Formula, Space group, Theory, Result, lab value
Ba3Co(CN)3, P63/m, HSE06, calculated direct band gap 1.75 eV; calculated energy gap including spin-orbit interaction 1.18 eV, -
La12Ru6Bi, Im-3, r2SCAN, atomic volume 29.2 Å³ per atom, -
PbAcAg2F8, P-1, r2SCAN, density of states at the Fermi level 0.70 per eV per atom, -
Ru3Ge7, Im-3m, r2SCAN, Ru-4d N(EF) per eV per Ru atom 0.46; Ge-4s N(EF) per eV per Ge atom 0.054; Ge-4p N(EF) per eV per Ge atom 0.32, -
CaCu2O3, Pmmn, HSE06, max abs(m) in Cu atomic spheres 0.67 μB, ordered moment = 0.2 μB (for Cu)
Hf4Ge2CN, P-3m1, r2SCAN, density of states at the Fermi level 0.35 per eV per atom, -
Nb3SeICl6, P3m1, r²SCAN+rVV10 shifted to the HSE06 gap, n(0) 2.56; optical permittivity ε_opt 6.57; index of refraction n for 589 nm light 2.42; static electronic birefringence 0.339; optical birefringence at 589 nm 0.343; lowest photon energy with direct absorption coefficient α_dir ≥ 1 μm⁻¹ 1.63 eV, -
La2V3Si4, P21/c, r2SCAN, largest on-site spin moment (sphere-integrated) 1.71 μB; total energy of the lowest non-AM ordering minus that of the lowest AM ordering -45 meV per magnetic atom, -
CuCrSbO6, P42nm, r²SCAN+U shifted to the HSE06 gap, ordinary-ray index of refraction at a wavelength of 589 nm 3.05; refractive index for 589 nm light polarised parallel to the c-axis 3.27, -
C5H3Cl2HgI2N, C2/c, r²SCAN+rVV10, electron effective mass me* along the b direction 0.74 m₀; me* (8° from [100]) 2.9 m₀; electron effective mass in a direction tilted 8 degrees from the perpendicular to the ab plane 35 m₀, -
sodium hexachloroplumbate, R-3, r²SCAN+rVV10, n(Pb 6s) per atom summed over filled states 1.3; centre of gravity of the occupied Pb 6s states with respect to the top of the valence band -7.43 eV; n(Pb 6p) per atom summed over filled states 1.7; n(Cl 3p) per atom summed over filled states 5.5; centre of gravity of the occupied Cl 3p states with respect to the top of the valence band -1.03 eV, -
C11H14N4, P-1, r²SCAN+rVV10 shifted to the HSE06 gap, lowest photon energy with direct absorption coefficient α_dir ≥ 1 μm⁻¹ 4.40 eV; calculated absorption threshold measured from the band-gap energy 0.02 eV; lowest photon energy with direct absorption coefficient α_dir ≥ 10 μm⁻¹ 4.46 eV; coefficient of direct absorption for 589 nm light 0.00 per μm; ideal PCE at 0.5 μm absorber thickness (direct transitions only) 0.0 %, -